With HSE06, we obtain for N_S (3-fold site) in Ba2LaCu5S6 (space group C2/m) (1 in 12) a computed largest eigenvalue gap in the neighborhood of the Fermi level of 0.910 eV, a computed E_gap (HOMO-LUMO) of 0.683 eV, a total spin magnetic moment of the cell of 1 μB and a largest on-site spin moment of 0.246 μB. With HISS, we obtain for Mg_Sr in BaSr2Sc2O6 (space group I4/mmm) (1 in 6) a computed largest eigenvalue gap in the neighborhood of the Fermi level of 4.016 eV and a computed E_gap (HOMO-LUMO) of 4.016 eV. With HSE06, we obtain for Se_Te in MgCdSTe (space group Pmm2) (1 in 8) a computed largest eigenvalue gap in the neighborhood of the Fermi level of 1.925 eV and a computed E_gap (HOMO-LUMO) of 1.925 eV. With LDA, we obtain for MgZnGa4O8 (space group R3m) a computed largest eigenvalue gap in the neighborhood of the Fermi level of 2.214 eV and a computed E_gap (HOMO-LUMO) of 2.214 eV. In experiments on Zn0.5Mg0.5Ga2O4 (alloy, spinel, Fd-3m), the optical gap is 4.75 eV (single crystal, 298 K, direct, from α² extrapolation, optical absorption). With r²SCAN+SOC, we obtain for P_N (next to 2 Ga, 3 Sc and 1 Y) in Y3Sc2GaN6 (space group Cm) (1 in 18) a computed largest eigenvalue gap in the neighborhood of the Fermi level of 1.038 eV and a computed E_gap (HOMO-LUMO) of 1.038 eV. Calculations on Al_La[0] (site 2 of 2) in La2ScAlO6 (space group R3) (30-atom cell) with HSE06 yield a computed largest eigenvalue gap in the neighborhood of the Fermi level of 5.421 eV and a computed E_gap (HOMO-LUMO) of 5.421 eV. Calculations on Cs2PdSb2 (space group C2/c) with HSE06 yield a computed largest eigenvalue gap in the neighborhood of the Fermi level of 1.310 eV and a computed E_gap (HOMO-LUMO) of 1.310 eV. With optB86b-vdW, we obtain for Bi_Po in Cs2PoCl2Br4 (space group I4/mmm) (1 in 4) a computed largest eigenvalue gap in the neighborhood of the Fermi level of 2.321 eV and a computed E_gap (HOMO-LUMO) of 0.101 eV. With AK13, we obtain for V_Sc[0] (site 3 of 3) in YSc6InN8 (space group P4/mmm) (32-atom cell) (remark: doubtful: the moment doesn't fit the electron count, so bands are partly filled on this k-mesh) a computed largest eigenvalue gap in the neighborhood of the Fermi level of 0.821 eV and a computed E_gap (HOMO-LUMO) of 0.000 eV. Calculations on MgScAg2F7 (space group Imm2) with DD-RSH-CAM yield a computed largest eigenvalue gap in the neighborhood of the Fermi level of 7.820 eV and a computed E_gap (HOMO-LUMO) of 7.820 eV. Calculations on P_As in rhombohedral diarsenic tritelluride (1 in 14) with HISS+SOC yield a computed largest eigenvalue gap in the neighborhood of the Fermi level of 0.523 eV and a computed E_gap (HOMO-LUMO) of 0.523 eV. Experiment gives undoped As2Te3 (monoclinic, C2/m) a band gap of 1.0 eV (0 K). With HISS, we obtain for V_S[0] (next to 3 Hg and 1 Zn) in CdHg6ZnS8 (space group P-42m) (32-atom cell) a computed largest eigenvalue gap in the neighborhood of the Fermi level of 1.885 eV and a computed E_gap (HOMO-LUMO) of 1.885 eV. With SOGGA11-X, we obtain for Mn_Zn (site 3 of 4) in MgZn2O3 (space group Amm2) (1 in 8) (remark: doubtful) a computed largest eigenvalue gap in the neighborhood of the Fermi level of 3.939 eV. Experiment gives MgZn2O3 (alloy, P63mc) a band gap of 3.99 eV (film, optical transmission). Calculations on CsNaPbF6 (space group P312) with DD-r²SCANH yield a computed largest eigenvalue gap in the neighborhood of the Fermi level of 9.728 eV and a computed E_gap (HOMO-LUMO) of 9.728 eV. With optB86b-vdW, we obtain for Li_Mg (4-fold site) in magnesium boronitride (space group P4/mmm) (1 in 24) (remark: doubtful) a computed largest eigenvalue gap in the neighborhood of the Fermi level of 0.257 eV. Calculations on Zn2SnSiN4 (space group I-4) with HSE06 yield a computed largest eigenvalue gap in the neighborhood of the Fermi level of 2.795 eV and a computed E_gap (HOMO-LUMO) of 2.795 eV. Calculations on Cl_S (site 2 of 2) in Hf5S4Se6 (space group P-1) (1 in 8) with HSE06+D3(BJ) yield a computed largest eigenvalue gap in the neighborhood of the Fermi level of 1.305 eV and a computed E_gap (HOMO-LUMO) of 0.000 eV. Measurements on undoped HfS0.8Se1.2 (alloy, CdI2-type layered hexagonal, P-3m1) find a band gap of 1.54 eV (300 K, optical absorption). With r²SCAN, we obtain for V_Pd[0] in CaPdO3 (space group P6322) (30-atom cell) a computed largest eigenvalue gap in the neighborhood of the Fermi level of 1.093 eV and a computed E_gap (HOMO-LUMO) of 0.000 eV. Calculations on Te_S (site 1 of 4) in SbS2 (space group C2/m) (12.5% Te) with r²SCAN+D3(BJ) yield a computed largest eigenvalue gap in the neighborhood of the Fermi level of 1.121 eV and a computed E_gap (HOMO-LUMO) of 1.121 eV. Calculations on Zn_Li in LiMgH3 (space group R-3) (1 in 8) with r²SCAN+rVV10 (remark: doubtful: the moment doesn't fit the electron count, so bands are partly filled on this k-mesh) yield a computed largest eigenvalue gap in the neighborhood of the Fermi level of 3.028 eV and a computed E_gap (HOMO-LUMO) of 0.000 eV. Calculations on Ge substituting for N in MgCN2 (space group R-3m) (1 in 32) with HSE06 yield a computed largest eigenvalue gap in the neighborhood of the Fermi level of 1.805 eV, a computed E_gap (HOMO-LUMO) of 1.087 eV, a total spin magnetic moment of the cell of 1 μB and a largest on-site spin moment of 0.313 μB. Calculations on V_Se[0] (site 3 of 3) in Ga4Se3S (space group P-6m2) (48-atom cell) with r²SCAN+D3(BJ)-ATM yield a computed largest eigenvalue gap in the neighborhood of the Fermi level of 0.760 eV and a computed E_gap (HOMO-LUMO) of 0.760 eV. Calculations on Al7P4As3 (space group Cm) with CAM-B3LYP yield a computed largest eigenvalue gap in the neighborhood of the Fermi level of 4.951 eV and a computed E_gap (HOMO-LUMO) of 4.951 eV. Calculations on Hf_Gd (site 2 of 2) in gadolinium indate (space group P63cm) (1 in 6) with MS0 yield a computed largest eigenvalue gap in the neighborhood of the Fermi level of 1.982 eV and a computed E_gap (HOMO-LUMO) of 0.000 eV.